MnFe2Ge in Fm-3m, cubic
functional: DFT-r2SCAN
shear modulus: 62.4 GPa
Young's modulus: 162 GPa
Poisson ratio: 0.30
density: 8.18 g/cm³
hydrostatic bulk modulus: 134 GPa
universal anisotropy index: 4.0

C28H32Br2CuN8O2 in P-1
functional: r2SCAN+rVV10
shear modulus: 4.8 GPa
Young's modulus: 12.9 GPa
Poisson ratio: 0.36
density: 1.72 g/cm³
hydrostatic bulk modulus: 13.1 GPa
universal anisotropy index: 1.9

RhV in Cmmm, orthorhombic
functional: DFT-r2SCAN
shear modulus: 99.2 GPa
Young's modulus: 260 GPa
Poisson ratio: 0.31
density: 9.51 g/cm³
hydrostatic bulk modulus: 226 GPa
universal anisotropy index: 0.50

AlZnCa in C2/m, monoclinic
functional: DFT-r2SCAN
shear modulus: 37.0 GPa
Young's modulus: 90.1 GPa
Poisson ratio: 0.22
density: 3.41 g/cm³
hydrostatic bulk modulus: 52.9 GPa
universal anisotropy index: 0.38

CH4O7P2Pu in P-1, triclinic
functional: r2SCAN+rVV10
shear modulus: 32.3 GPa
Young's modulus: 82.0 GPa
Poisson ratio: 0.27
density: 4.50 g/cm³
hydrostatic bulk modulus: 56.4 GPa
universal anisotropy index: 0.76

CaAg4As2 in R-3m
functional: DFT-r2SCAN
shear modulus: 20.0 GPa
Young's modulus: 54.6 GPa
Poisson ratio: 0.37
density: 7.42 g/cm³
hydrostatic bulk modulus: 66.7 GPa
universal anisotropy index: 4.5

L12 Pd3Fe
functional: DFT-r2SCAN
shear modulus: 73.3 GPa
Young's modulus: 195 GPa
Poisson ratio: 0.33
density: 10.8 g/cm³
hydrostatic bulk modulus: 187 GPa
universal anisotropy index: 0.76
experiment: bulk modulus = 188 GPa (atomically ordered cubic (Cu3Au type), single crystal, high-pressure single-crystal neutron diffraction)

PdCo3Ti4 in R-3m, rhombohedral
functional: DFT-r2SCAN
shear modulus: 62.4 GPa
Young's modulus: 165 GPa
Poisson ratio: 0.32
density: 7.01 g/cm³
hydrostatic bulk modulus: 157 GPa
universal anisotropy index: 0.47

GaPt3 in I4/mcm, tetragonal
functional: DFT-r2SCAN
shear modulus: 63.6 GPa
Young's modulus: 175 GPa
Poisson ratio: 0.38
density: 18.2 g/cm³
hydrostatic bulk modulus: 233 GPa
universal anisotropy index: 0.58

NiCu3 in P-6m2
functional: DFT-r2SCAN
shear modulus: 64.6 GPa
Young's modulus: 173 GPa
Poisson ratio: 0.34
density: 9.28 g/cm³
hydrostatic bulk modulus: 177 GPa
universal anisotropy index: 0.45

RuMnNbTa in P4mm, tetragonal
functional: DFT-r2SCAN
shear modulus: 101 GPa
Young's modulus: 268 GPa
Poisson ratio: 0.32
density: 11.9 g/cm³
hydrostatic bulk modulus: 253 GPa
universal anisotropy index: 0.19

Cu2AsO4 in I41/amd
functional: DFT-r2SCAN
shear modulus: 28.3 GPa
Young's modulus: 76.2 GPa
Poisson ratio: 0.35
density: 5.57 g/cm³
hydrostatic bulk modulus: 35.2 GPa
universal anisotropy index: 5.8